First-principles data

crystal  symmetry  case  theory  remark  average volume per atom [Å3/atom]  experiment
WMo$_3$N$_4$  No. 25  -  PET-MAD-S 1.6 (machine-learned potential)  -  10.1  -
CoAlCu$_2$  No. 99  -  EAM (force field)  doubtful: it relaxed to a cell whose proportions differ from the given one's by over 8%  12.8  -
inverse spinel MgGa$_2$O$_4$  No. 74  -  DFT (PBE)  -  10.5  -
rock-salt GeTe  -  external pressure of 2 GPa  r2SCAN+SOC  -  25.8  GeTe (Fm-3m) at ambient pressure: volume = 26.81 Å³/atom (diffraction)
YGaAlN$_3$  No. 156  -  DFT (PBE)  -  11.0  -
15R-ZnS  No. 160  external pressure of 9 GPa  PET-MAD-S 1.6 (machine-learned potential)  -  17.8  ZnS (15-layer polytype, R3m) at ambient pressure: volume = 19.85 Å³/atom (diffraction)
La$_2$O$_2$Se  No. 164  -  PET-OMat-S (machine-learned potential)  -  20.9  volume = 20.44 Å³/atom (diffraction)
MgCo$_2$  No. 194  non-spin-polarized  DFT-LDA  -  11.8  -
MoCo  No. 166  -0.75% isotropic strain within the (0001) plane  PET-OMat-S (machine-learned potential)  -  13.1  -
CsCu$_2$Br$_3$  No. 63  -  SevenNet-0 (machine-learned potential)  -  31.0  volume = 29.52 Å³/atom (diffraction)
GaAs  -  -  r2SCAN meta-GGA  -  22.9  volume = 22.59 Å³/atom (diffraction)
Y$_6$ScInN$_8$  No. 10  -  DFT (PBE)  -  14.1  -
B27-TiB  -  -  DFT (PBE)  -  10.7  volume = 10.67 Å³/atom (diffraction)
In$_5$PAs$_4$  No. 82  uniaxial strain ε = -2% along [100]  DFT (PBE)  -  29.0  -
SiO$_2$  No. 46  uniaxial strain ε = +1.5% along [100]  Tersoff (force field)  -  18.8  unstrained SiO2 (P3221): volume = 12.58 Å³/atom (298 K, diffraction)
NiCu$_9$Al$_2$  No. 164  external pressure of 2.5 GPa  MACE-MPA-0 (machine-learned potential)  -  12.0  -
NbZr$_2$O$_6$  No. 164  -  rSCAN  -  10.7  -
bcc V  -  external pressure of 3 GPa  PET-MAD-S 1.6 (machine-learned potential)  -  13.1  V (Im-3m) at ambient pressure: volume = 13.86 Å³/atom (diffraction)
ZrRu$_3$C  No. 221  -  r2SCAN meta-GGA  -  13.5  -
In$_3$AlSbAs$_3$  No. 156  -  PBE+D3(BJ)  -  28.9  -
La$_2$ScAlO$_6$  No. 123  external pressure of 5 GPa  PET-OMAD-S (machine-learned potential)  -  11.8  -
VTiC$_2$  No. 187  -  MS2  -  9.5  -
Pd$_4$SiGe$_3$  No. 107  -  r2SCAN meta-GGA  -  15.4  -
HfNb$_4$C$_5$  No. 166  +2.4% isotropic strain within the (0001) plane  MACE-MPA-0 (machine-learned potential)  -  11.9  -
β-TeO$_3$  -  -  DFT (PBE)  -  12.2  volume = 11.35 Å³/atom (diffraction)
Re2SSeTe2  P3m1  -  rev-vdW-DF2  -  21.5  -
GeSiO$_4$  No. 7  uniaxial strain ε = +0.5% along [010]  DFT (PBEsol)  -  15.3  -
LaPd$_5$  No. 191  -  revTPSS  -  18.0  volume = 17.97 Å³/atom (diffraction)
NbRuB  No. 189  -  PET-OMat-S (machine-learned potential)  -  12.4  -
NbW$_2$Mo$_3$  No. 12  -1.6% isotropic strain within the (010) plane  r2SCAN meta-GGA  -  15.8  -
MgZnO2  P-4m2  at 15 GPa  DFT-LDA  -  10.0  -
Zr$_2$Si$_3$C$_5$  No. 160  -  MACE-MPA-0 (machine-learned potential)  -  12.9  -